Calculated properties

We ran DFT (r2SCAN) on SrPbO3 [Imma] (on the lattice of SrPtO3) and found that its average nearest-neighbour interatomic distance is 2.115 Å and its ⟨d$_{NN}$⟩ (Pb site, 6-fold coordination) is 2.062 Å.
When KTiCl$_{3}$ [P6$_{3}$/mmc] is calculated with DFT (r2SCAN), the DOS within ~0.2 eV of E$_{F}$ is 0.388 states/eV per atom, the spin polarization near the Fermi level is 85.43 % and the maximum local spin moment is 0.914 μ_B.
When SiO2 [P1] is calculated with LC-ωPBE, the calculated smallest direct gap is 13.23 eV. In the lab, SiO2 (P42/mnm) shows an optical gap of 8.75 eV (single crystal, 290 K, optical absorption threshold).
When Sc$_{2}$CuGaO$_{5}$ [P3m1] is calculated with DFT-LDA (remark: doubtful: it includes the strain energy of another functional's geometry), the E$_{f}$ is -2.67 eV per atom.
When BaNb5O8 [P4/m] (+1.5% biaxial strain in the (001) plane) is calculated with DFT (r2SCAN), the unit-cell parameter a is 6.722 Å, the lattice constant c is 4.102 Å, the theoretical density is 6.539 g cm⁻³, the average nearest-neighbour interatomic distance is 2.138 Å, the minimum first-shell distance around O is 2.054 Å and the distance from O to its farthest first-shell neighbor is 2.200 Å.
When WFeIr$_{2}$ [P4/mmm] is calculated with DFT (r2SCAN) (remark: without LO-TO splitting), the ω$_{max}$(Γ) is 220 cm-1.
We ran DFT (PBEsol) on Al8N2P4SbAs [Amm2] and found that its volume per atom is 18.4 Å3/atom.
We ran PET-OMat-S (machine-learned potential) on Na$_{3}$NbSe$_{2}$Te$_{2}$ [Fmm2] (remark: without LO-TO splitting) and found that its ω$_{max}$(Γ) is 306 cm-1.
We ran hybrid DFT (HSE06) on LuAlH6 [R-3m] and found that its calculated VBM–CBM gap is 2.96 eV.
We ran MACE-MPA-0+D3(BJ) (machine-learned potential) on Zn$_{4}$SSe$_{2}$Te [P-4m2] and found that its bulk modulus K is 60 GPa.
When Co$_{3}$Fe$_{2}$Pt [P3m1] is calculated with DFT (PBEsol), the v$_{t}$ (polycrystal) is 2.347 km/s and the Debye temperature derived from elastic moduli is 346.4 K.
When Mg4SeSTe2 [#40] is calculated with DFT (PBEsol), the E$_{f}$ is -1.03 eV per atom.
We ran r2SCAN+D3(BJ) on 1T-SiTe$_{2}$ (+2.4% uniaxial strain along [1-100], other dimensions held) and found that its DOS within ~0.2 eV of E$_{F}$ is 0.413 states/eV per atom, its ⟨v$_{F}$⟩ is 4.636 10⁵ m/s, its total energy per atom referenced to zero strain is 4.268 meV per atom and its axial stress under uniaxial loading (tensile positive) is 1.999 GPa.
When Au$_{5}$Ag$_{4}$Sb [P3m1] is calculated with hybrid DFT (HSE06), the calculated VBM–CBM gap is 0.00 eV.
When BAl$_{6}$P$_{2}$As$_{5}$ [Imm2] is calculated with DFT (r2SCAN), the volume per atom is 20.8 Å3/atom.
We ran DFT (PBEsol) on Rb3KIn4As4H4 [R3m] (remark: doubtful) and found that its directionally averaged hole effective mass (harmonic mean) is 0.162 m_e.
We ran DFT (PBEsol) on Ni$_{3}$Ag$_{6}$InSb [Cm] (-1% uniaxial strain along [010]) and found that its volume per atom is 15.7 Å3/atom.
When antifluorite Mg$_{2}$Ge [Fm-3m] (+1% biaxial strain in the (111) plane) is calculated with SCAN, the volume per atom is 21.8 Å3/atom.
When Hf4Se7Te [P3m1] (on the lattice of Pt4Se7Te) is calculated with rVV10, the DOS within ~0.4 eV of E$_{F}$ is 0.211 states/eV per atom.
When Ir$_{2}$AgZn$_{5}$ [I4/mmm] is calculated with vdW-DF3-opt1, the DOS within ~0.2 eV of E$_{F}$ is 0.378 states/eV per atom.
When NbCr4Mo2 [R-3m] (on the lattice of VCr4Mo2) is calculated with SG4, the DOS within ~0.2 eV of E$_{F}$ is 0.613 states/eV per atom.
We ran DFT (r2SCAN) on SnPt$_{3}$Te$_{8}$ [P2/m] (-4.5% biaxial strain in the (010) plane) and found that its unit-cell parameter a is 6.731 Å, its b is 4.169 Å, its lattice constant c is 11.15 Å, its theoretical density is 9.156 g cm⁻³, its average nearest-neighbour interatomic distance is 2.694 Å and its minimum first-shell distance around Sn is 2.835 Å.
We ran vdW-DF-cx on Li$_{7}$Au$_{2}$ [P-31m] (remark: doubtful: it includes the strain energy of another functional's geometry) and found that its E$_{f}$ is -0.22 eV per atom.
We ran DFT (r2SCAN) on Y2NiO4 [Cmce] and found that its total magnetic moment per atom is 0.00 μB/atom.
When Ba$_{3}$BiAs$_{4}$ [Immm] is calculated with rVV10, the volume per atom is 34.5 Å3/atom.
We ran hybrid DFT (HSE06) on LaHgGa [P6$_{3}$/mmc] and found that its DOS within ~0.2 eV of E$_{F}$ is 0.487 states/eV per atom.
When CsPdBr$_{3}$ [P6$_{3}$/mmc] (on the lattice of CsNiBr3) is calculated with DFT (PBEsol), the DOS within ~0.2 eV of E$_{F}$ is 0.935 states/eV per atom.
We ran r2SCAN+D3(BJ) on TiV$_{2}$Ga$_{3}$ [Cmmm] and found that its DOS within ~0.2 eV of E$_{F}$ is 0.461 states/eV per atom.
We ran hybrid DFT (HSE06) on Sr4Al2Ge2AsP [Pm] and found that its calculated VBM–CBM gap is 0.67 eV.
When AsNS$_{2}$F$_{6}$ [C2/m] (at 8 GPa) is calculated with vdW-DF3-opt1, the volume per atom is 12.2 Å3/atom.
We ran DFT (PBEsol) on LaEuTi2O6 [P4/mmm] and found that its calculated VBM–CBM gap is 0.00 eV.
When BaVNiP$_{2}$ [I-4m2] is calculated with SCAN (remark: doubtful: it includes the strain energy of another functional's geometry), the E$_{f}$ is -0.99 eV per atom.